When NaAuS2 in C2/m is calculated with MACE-MPA-0 (machine-learned potential), the G_H is 10.76 GPa, the Hill-averaged Young's modulus is 28.91 GPa, the Poisson's ratio from the Hill-averaged bulk and shear moduli is 0.343, the aggregate compressional wave velocity V_P is 3.055 km/s, the transverse sound velocity v_t of the polycrystalline aggregate is 1.494 km/s and the Debye characteristic temperature from elastic data is 172.1 K.

We ran GFN1-xTB (tight binding) on InGa2Al2P5 in I-4m2 and found that its G_H is 35.67 GPa, its Hill-averaged Young's modulus is 91.73 GPa, its c11 is 124.7 GPa, its c12 is 33.28 GPa, its c13 is 55.96 GPa and its c33 is 102.3 GPa.

We ran Stillinger-Weber (force field) on CdZn7S6Se2 in P3m1 and found that its G_H is 32.38 GPa, its Hill-averaged Young's modulus is 85.75 GPa, its c11 is 123.3 GPa, its c12 is 58.27 GPa, its c13 is 57.97 GPa and its c33 is 138.2 GPa.

We ran PBEsol on BaPt in P63/mmc and found that its G_H is 19.83 GPa, its Hill-averaged Young's modulus is 53.36 GPa, its c11 is 76.40 GPa, its c12 is 42.00 GPa, its c13 is 40.62 GPa and its c33 is 132.9 GPa.

We ran PET-OMat-S (machine-learned potential) on TaTiWMo5 in I4mm and found that its G_H is 80.33 GPa, its Hill-averaged Young's modulus is 215.9 GPa, its c11 is 333.3 GPa, its c12 is 196.8 GPa, its c13 is 160.8 GPa and its c33 is 371.7 GPa.

We ran Stillinger-Weber (force field) on Hg4Se2STe in I-42m and found that its G_H is 18.57 GPa, its Hill-averaged Young's modulus is 49.85 GPa, its c11 is 71.20 GPa, its c12 is 43.26 GPa, its c13 is 43.42 GPa and its c33 is 70.96 GPa.

When ZrCd2Sb in I-4m2 is calculated with PET-OMAD-S (machine-learned potential), the G_H is 39.59 GPa, the Hill-averaged Young's modulus is 103.0 GPa, the c11 is 114.3 GPa, the c12 is 79.41 GPa, the c13 is 63.05 GPa and the c33 is 137.8 GPa.

When Ta2Nb2VN5 in P-6m2 is calculated with PET-OMAD-S (machine-learned potential), the G_H is 201.9 GPa, the Hill-averaged Young's modulus is 497.6 GPa, the c11 is 556.8 GPa, the c12 is 173.9 GPa, the c13 is 154.8 GPa and the c33 is 719.8 GPa.

We ran SevenNet-0 (machine-learned potential) on BaMg2Ag4 in I4/mmm and found that its G_H is 14.26 GPa, its Hill-averaged Young's modulus is 38.83 GPa, its c11 is 71.94 GPa, its c12 is 43.43 GPa, its c13 is 26.08 GPa and its c33 is 83.94 GPa.

We ran PET-MAD-S 1.6 (machine-learned potential) on Zr2Se3 in R-3 and found that its G_H is 41.03 GPa, its Hill-averaged Young's modulus is 101.7 GPa, its c11 is 109.4 GPa, its c12 is 29.55 GPa, its c13 is 49.21 GPa and its c33 is 113.9 GPa.

When CaMg3Ti4N8 in P1 is calculated with PET-MAD-S 1.6 (machine-learned potential), the G_H is 45.79 GPa, the Hill-averaged Young's modulus is 122.0 GPa, the Poisson's ratio from the Hill-averaged bulk and shear moduli is 0.332, the aggregate compressional wave velocity V_P is 7.374 km/s, the transverse sound velocity v_t of the polycrystalline aggregate is 3.701 km/s and the Debye characteristic temperature from elastic data is 526.5 K.

We ran PET-OMat-S (machine-learned potential) on Zn3InAlS6 in R3 and found that its G_H is 25.02 GPa, its Hill-averaged Young's modulus is 62.82 GPa, its c11 is 73.47 GPa, its c12 is 28.60 GPa, its c13 is 20.68 GPa and its c33 is 99.69 GPa.

We ran PBEsol on Mn2Li5Ga in Pbam and found that its G_H is 15.13 GPa, its Hill-averaged Young's modulus is 39.06 GPa, its Poisson's ratio from the Hill-averaged bulk and shear moduli is 0.290, its aggregate compressional wave velocity V_P is 4.199 km/s, its transverse sound velocity v_t of the polycrystalline aggregate is 2.282 km/s and its Debye characteristic temperature from elastic data is 305.3 K.

We ran MACE-MPA-0 (machine-learned potential) on WTa5Ti2 in P-4m2 and found that its G_H is 52.59 GPa, its Hill-averaged Young's modulus is 142.3 GPa, its c11 is 272.2 GPa, its c12 is 104.2 GPa, its c13 is 109.7 GPa and its c33 is 259.8 GPa.

We ran SevenNet-0 (machine-learned potential) on Fe5Ru4Si3 in Imm2 and found that its G_H is 45.71 GPa, its Hill-averaged Young's modulus is 128.6 GPa, its Poisson's ratio from the Hill-averaged bulk and shear moduli is 0.406, its aggregate compressional wave velocity V_P is 5.813 km/s, its transverse sound velocity v_t of the polycrystalline aggregate is 2.310 km/s and its Debye characteristic temperature from elastic data is 336.6 K.

We ran rev-vdW-DF2 on CdI2-type hafnium diselenide and found that its G_H is 25.10 GPa, its Hill-averaged Young's modulus is 60.64 GPa, its c11 is 118.1 GPa, its c12 is 23.35 GPa and its c13 is 8.58 GPa.

When Co7Ni in Fm-3m is calculated with EAM (force field), the G_H is 63.36 GPa, the Hill-averaged Young's modulus is 169.8 GPa, the c11 is 218.0 GPa, the c12 is 156.7 GPa, the c44 is 102.5 GPa and the Poisson's ratio from the Hill-averaged bulk and shear moduli is 0.340.

We ran PET-OMat-S (machine-learned potential) on CrFe5Al2 in I4/mmm and found that its G_H is 105.5 GPa, its Hill-averaged Young's modulus is 260.6 GPa, its c11 is 335.5 GPa, its c12 is 41.00 GPa, its c13 is 120.7 GPa and its c33 is 244.2 GPa.

When InGa4P4Sb in Imm2 is calculated with PET-MAD-S 1.6+D3(BJ) (machine-learned potential), the G_H is 40.25 GPa, the Hill-averaged Young's modulus is 101.5 GPa, the Poisson's ratio from the Hill-averaged bulk and shear moduli is 0.261, the empirically estimated Vickers hardness is 6.077 GPa, the aggregate compressional wave velocity V_P is 5.111 km/s and the transverse sound velocity v_t of the polycrystalline aggregate is 2.908 km/s.

When Nb3GaC2 in P63/mmc is calculated with PET-OMAD-S (machine-learned potential), the G_H is 106.0 GPa, the Hill-averaged Young's modulus is 267.8 GPa, the c11 is 307.6 GPa, the c12 is 102.3 GPa, the c13 is 145.6 GPa and the c33 is 296.2 GPa.

When EuMg5 in C2/m is calculated with MACE-MPA-0 (machine-learned potential) (remark: doubtful: it relaxed to a cell whose proportions differ from the given one's by over 8%), the G_H is 10.67 GPa, the Hill-averaged Young's modulus is 28.56 GPa, the relative total energy (P6/mmm phase taken as zero) is 44.71 meV per atom, the Poisson's ratio from the Hill-averaged bulk and shear moduli is 0.338, the aggregate compressional wave velocity V_P is 3.882 km/s and the transverse sound velocity v_t of the polycrystalline aggregate is 1.919 km/s.

When BiSbSe3 in C2/m is calculated with PET-OMAD-S (machine-learned potential) (remark: doubtful: it relaxed to a cell whose proportions differ from the given one's by over 8%), the G_H is 11.61 GPa, the Hill-averaged Young's modulus is 30.30 GPa, the Poisson's ratio from the Hill-averaged bulk and shear moduli is 0.305, the aggregate compressional wave velocity V_P is 2.442 km/s, the transverse sound velocity v_t of the polycrystalline aggregate is 1.293 km/s and the Debye characteristic temperature from elastic data is 143.2 K.

We ran MACE-MPA-0 (machine-learned potential) on Ru2IrO6 in P-3m1 and found that its G_H is 119.0 GPa, its Hill-averaged Young's modulus is 316.9 GPa, its c11 is 460.7 GPa, its c12 is 218.9 GPa, its c13 is 260.3 GPa and its c33 is 433.1 GPa.

We ran PET-OMAD-S (machine-learned potential) on Hf3TaAl2C2 in P-6m2 and found that its G_H is 94.41 GPa, its Hill-averaged Young's modulus is 230.9 GPa, its frequency of the highest optical mode at Γ in the computed cell is 631.2 cm^-1, its energy relative to the P3m1 ordering is 0.220 meV per atom, its Poisson's ratio from the Hill-averaged bulk and shear moduli is 0.223 and its aggregate compressional wave velocity V_P is 5.016 km/s.

We ran PET-OMAD-S+D3(BJ) (machine-learned potential) on B2Cl3I3 in P-6 and found that its G_H is 3.57 GPa, its Hill-averaged Young's modulus is 9.21 GPa, its c11 is 17.60 GPa, its c12 is -0.54 GPa, its c13 is 5.38 GPa and its c33 is 10.45 GPa.

When Rh5NiCu4 in P3m1 is calculated with SevenNet-0 (machine-learned potential), the G_H is 55.78 GPa, the Hill-averaged Young's modulus is 152.9 GPa, the c11 is 294.0 GPa, the c12 is 191.1 GPa, the c13 is 132.4 GPa and the c33 is 284.8 GPa.

We ran MACE-MPA-0 (machine-learned potential) on Co2CuAl4 in R-3m and found that its G_H is 67.93 GPa, its Hill-averaged Young's modulus is 175.8 GPa, its c11 is 254.6 GPa, its c12 is 100.6 GPa, its c13 is 81.64 GPa and its c33 is 247.0 GPa.

We ran PBEsol on RuAs4 in C2221 and found that its G_H is 74.94 GPa, its Hill-averaged Young's modulus is 187.0 GPa, its Poisson's ratio from the Hill-averaged bulk and shear moduli is 0.248, its aggregate compressional wave velocity V_P is 5.589 km/s and its transverse sound velocity v_t of the polycrystalline aggregate is 3.237 km/s.

We ran PET-MAD-S 1.6 (machine-learned potential) on Ag6Cu in R-3 and found that its G_H is 32.26 GPa, its Hill-averaged Young's modulus is 86.73 GPa, its c11 is 150.3 GPa, its c12 is 72.44 GPa, its c13 is 58.51 GPa and its c33 is 156.0 GPa.

When Cd3Zn3S2Se4 in P3m1 is calculated with SevenNet-0 (machine-learned potential), the G_H is 15.81 GPa, the Hill-averaged Young's modulus is 43.02 GPa, the c11 is 71.04 GPa, the c12 is 42.10 GPa, the c13 is 36.47 GPa and the c33 is 91.11 GPa.

When Pt2Pd2Fe5 in C2/m is calculated with EAM (force field), the G_H is 50.20 GPa, the Hill-averaged Young's modulus is 137.5 GPa, the Poisson's ratio from the Hill-averaged bulk and shear moduli is 0.369, the aggregate compressional wave velocity V_P is 4.353 km/s, the transverse sound velocity v_t of the polycrystalline aggregate is 1.983 km/s and the Debye characteristic temperature from elastic data is 284.9 K.

We ran r2SCAN on titanium dioxide in Fd-3m and found that its G_H is 18.35 GPa, its Hill-averaged Young's modulus is 51.86 GPa, its Poisson's ratio from the Hill-averaged bulk and shear moduli is 0.413, its aggregate compressional wave velocity V_P is 8.221 km/s and its transverse sound velocity v_t of the polycrystalline aggregate is 3.171 km/s. Measurements on TiO2 (P42/mnm) find a longitudinal speed of sound of 9.26 km/s (Voigt-Reuss-Hill average of measured elastic constants). Measurements on TiO2 (phase not stated) find a Young's modulus of 290 GPa (ceramic) and a Poisson's ratio of 0.28 (polycrystal, 298 K). Measurements on TiO2 (rutile, P42/mnm) find a shear modulus of 112.04 GPa (single crystal, 298 K, Hill average from single-crystal constants, ultrasonic pulse) and a transverse speed of sound of 5400 m/s (average value).